PET-OMat-S (machine-learned potential) run on tetragonal ZrPtPdZn (#119) finished: volume = 16.4 Å³ per atom
DFT-PBEsol run on half-Heusler LuPtBi finished: volume = 23.8 Å³ per atom
r2SCAN+rVV10 run on monoclinic Ca2Mg3Pd2 (#12), -1% (001) biaxial strain finished: volume = 22.3 Å³ per atom
DFT-PBEsol run on rhombohedral InGa3P3As (#160), -1.5% (0001) biaxial strain finished: volume = 21.5 Å³ per atom
PBEsol+D3 run on orthorhombic PNO2F6 (#65), under an applied pressure of 1 GPa (remark: doubtful: it relaxed to a cell whose proportions differ from the given one's by over 8%) finished: volume = 10.6 Å³ per atom
PET-MAD-S 1.6 (machine-learned potential) run on cotunnite-type calcium chloride finished: volume = 23.1 Å³ per atom [observed: CaCl2 (Pnnm): volume 28.09 Å³/atom (diffraction)]
DFT-HSE06 run on tetragonal Ga4SnSb2Te (#121), under an applied pressure of 8 GPa finished: volume = 26.1 Å³ per atom
DFT-PBEsol run on LiMg3Ge8 (R-3m) finished: volume = 20.3 Å³ per atom
DFT-PBEsol run on tetragonal strontium trisulfide (#113) finished: volume = 21.3 Å³ per atom
r2SCAN+D3(BJ) run on tetragonal RbAgZnO2 (#107) finished: volume = 18.2 Å³ per atom
DFT-r2SCAN run on hexagonal NbNiAg (#194) finished: volume = 14.9 Å³ per atom
rSCAN run on tetragonal WPt (#129) finished: volume = 15.5 Å³ per atom
SevenNet-l3i5+D3(BJ) (machine-learned potential) run on orthorhombic Rb3Ag2I5 (#71) finished: volume = 38.2 Å³ per atom
DFT-PBEsol run on trigonal Ga4P3As (#156), +0.5% (11-20) biaxial strain finished: volume = 20.9 Å³ per atom
AM05 run on RbCaSbCl6 (P312) finished: volume = 35.0 Å³ per atom
r2SCAN-L run on hexagonal HfGe (#194), starting model isostructural with NiAs finished: volume = 20.8 Å³ per atom